Simulation summary

HSE gives Cd<sub>2</sub>ZnS<sub>2</sub>Te(010) in Imm2, no. 44 (8.4 Å film) a calculated E<sub>g</sub>^dir of 1.752 eV.
HISS+SOC predicts that Cs<sub>2</sub>RuO<sub>2</sub>Cl<sub>4</sub>(100) in I4/mmm, no. 139 (10.9 Å film) has a calculated E<sub>g</sub>^dir of 3.542 eV.
HISS+SOC predicts that RhSbO<sub>4</sub>(100) in I4<sub>1</sub>md, no. 109 (9.8 Å film) (remark: doubtful) has a calculated E<sub>g</sub>^dir of 1.642 eV.
HSE predicts that SrAuBi(11-20) in P6<sub>3</sub>mc, no. 186 (4.8 Å film) has a calculated E<sub>g</sub>^dir of 1.099 eV.
HSE predicts that Cd<sub>2</sub>ZnSeTe<sub>2</sub>(010) in Cm, no. 8 (4.4 Å film) has a calculated E<sub>g</sub>^dir of 2.917 eV.
HISS+SOC gives the (11-20) surface of NiAs-type MgSe in P63/mmc (11.5 Å film) a calculated E<sub>g</sub>^dir of 3.527 eV. Experiment gives bulk MgSe (zinc blende, F-43m) a band gap of 4.05 eV (300 K).
HSE12s predicts that Fr<sub>2</sub>SnI<sub>4</sub>(001) in I4/mmm, no. 139 (9.6 Å film) has a calculated E<sub>g</sub>^dir of 1.321 eV.
r²SCAN predicts that the (001) surface of ZrSi2O6 in C2/c (7.6 Å film) has a calculated E<sub>g</sub>^dir of 4.118 eV.
GGA-PBEsol gives a (001) surface slab of RbNaCdO<sub>2</sub> (about 7 Å thick (on the ordered crystal's own axes), with Cs for the outermost Rb) a calculated E<sub>g</sub>^dir of 1.403 eV.
HSE12 gives a (110) surface slab of Fr<sub>2</sub>Se (about 15 Å thick, with Rb for the outermost Fr) a calculated E<sub>g</sub>^dir of 2.370 eV.
SCAN+rVV10 predicts that ordered LiMg<sub>0.5</sub>Zn<sub>0.5</sub>N(11-20) in R3m, no. 160 (3.5 Å film) has a calculated E<sub>g</sub>^dir of 1.018 eV.
HSE predicts that ordered Ga<sub>0.6</sub>Al<sub>0.4</sub>P(010) in Imm2, no. 44 (9.6 Å film) has a calculated E<sub>g</sub>^dir of 2.206 eV.
HSE predicts that AgAlSe<sub>2</sub> in P3m1, no. 156 has a calculated E<sub>g</sub>^dir of 1.989 eV. As measured, AgAlSe2 (I-42d) has a band gap of 2.7 eV (powder, diffuse reflectance).
HSE gives SnMoO<sub>4</sub>(110) in I4<sub>1</sub>md, no. 109 (4.7 Å film) (remark: not the ground state) a calculated E<sub>g</sub>^dir of 3.885 eV and a largest atomic spin magnetic moment of 0.000 μB.
HSE predicts that NaAlSe<sub>2</sub> in C2/c, no. 15 has a calculated E<sub>g</sub>^dir of 3.605 eV.
rMS-RPBEl gives CsS<sub>3</sub>(010) in P-1, no. 2 (9.1 Å film) a calculated E<sub>g</sub>^dir of 2.337 eV.
HISS gives a two-dimensional structure of RhTeBr in P3m1, no. 156 (3 layers) a calculated E<sub>g</sub>^dir of 1.844 eV.
HISS gives SrHfP<sub>2</sub>(11-20) in R3m, no. 160 (5.7 Å film) a calculated E<sub>g</sub>^dir of 0.860 eV.
HISS+SOC gives BaSrMgAs<sub>2</sub>(110) in Cmc2<sub>1</sub>, no. 36 (13.1 Å film) a calculated E<sub>g</sub>^dir of 1.497 eV.
HISS predicts that La<sub>2</sub>SnO<sub>5</sub>(010) in Pbam, no. 55 (9.7 Å film) has a calculated E<sub>g</sub>^dir of 4.462 eV.
rMGGAC predicts that Mg<sub>2</sub>Al<sub>2</sub>S<sub>2</sub>Se<sub>3</sub> in P-3m1, no. 164 has a calculated E<sub>g</sub>^dir of 2.988 eV.
HISS+SOC predicts that a (010) film of CaInBr3 (about 14 Å thick, with Li for the outermost In) has a calculated E<sub>g</sub>^dir of 4.335 eV.
HSE06+D3 gives a two-dimensional structure of NbSeSI<sub>2</sub> in P-1, no. 2 (2 layers) a calculated E<sub>g</sub>^dir of 2.373 eV.
HSEsol gives the (11-20) surface of CsICl6 in R-3m (10.0 Å film) a calculated E<sub>g</sub>^dir of 3.108 eV.